First-principles data

24R-SiC (R3m, no. 160) was studied in LAK, where its calculated smallest direct gap equals 3.714 eV. Experimentally, SiC (3C, F-43m) has a smallest direct gap of 6.0 eV (298 K).
GaAgSeSO8 (C2/m, no. 12) (ordered, space group C2/m, 100% unlike pairs) was studied in SCAN, where its calculated band gap equals 2.09 eV.
Within HSE06 hybrid DFT, BiCu2 (P63/mmc, no. 194) (keeping the Cu2In lattice) is found to have a calculated band gap of 0.00 eV.
Within DFT (PBEsol), NbInF3 (Pm-3m) (remark: doubtful: a missing or small moment may come from starting with too little spin, or none) is found to have a formation energy of -1.65 eV/atom.
Within r2SCAN meta-GGA, BeLiNaGeSe4 (I-4, no. 82) (+1% strain applied along the [001] axis) is found to have an electron effective mass of 0.69 m_e.
C4H12Br4FeP (F-43m) was studied in r²SCAN+D3(BJ), where its calculated band gap equals 1.87 eV.
IrMnO4 (P2/m, no. 10) (ε_biax = +2% in the (100) plane) was studied in r²SCAN+rVV10 (remark: doubtful), where its lattice constant a equals 4.542 Å, its lattice constant b equals 3.056 Å, its lattice constant c equals 5.249 Å, its density equals 7.667 g/cm³, its mean distance to the nearest neighbour equals 1.949 Å and its shortest distance from Mn to its first shell of neighbours equals 1.925 Å.
ReCs2F6 (P-3m1, no. 164) (ε_biax = +1.5% in the (0001) plane) was studied in B3LYP, where its magnetic moment equals 0.33 μB/atom.
Within DFT (PBEsol), Y2Mg3Si2 (C2/m) is found to have a bulk modulus of 65 GPa.
Within DFT (PBEsol), C15 Co2Ta is found to have a volume of 12.2 Å³/atom. In experiments on it, the volume is 12.59 Å³/atom (diffraction).
Within MACE-MPA-0 (machine-learned potential), Ni5Mg (P-62m, no. 189) is found to have an elastic constant C44 of 53.92 GPa, a Poisson's ratio (Hill average) of 0.292, a longitudinal speed of sound in a polycrystal of 5.076 km/s, a transverse speed of sound in a polycrystal of 2.749 km/s and an elastic Debye temperature of 400.4 K.
Within HSE06 hybrid DFT, CoSrF4 (Cmcm, no. 63) is found to have a largest spin moment on one atom of 2.785 μB.
SrSn3Ti4O12 (Amm2) (-1.5% uniaxial strain along [010]) was studied in SG4, where its calculated band gap equals 1.25 eV.
Al2InMg2 (P2/m, no. 10) was studied in HSEsol+SOC, where its calculated band gap equals 0.00 eV.
InTe (Fm-3m, no. 225) was studied in MACE-MPA-0 (machine-learned potential), where its shear modulus (Hill average) equals 14.99 GPa, its Young's modulus (Hill average) equals 39.47 GPa, its elastic constant C11 equals 66.49 GPa, its elastic constant C12 equals 20.54 GPa, its elastic constant C44 equals 11.19 GPa and its Poisson's ratio (Hill average) equals 0.317.
Cu3Ag2Rh (P3m1, no. 156) was studied in MACE-MPA-0 (machine-learned potential), where its lowest optical phonon at the zone centre (negative if imaginary) equals 42.39 cm⁻¹.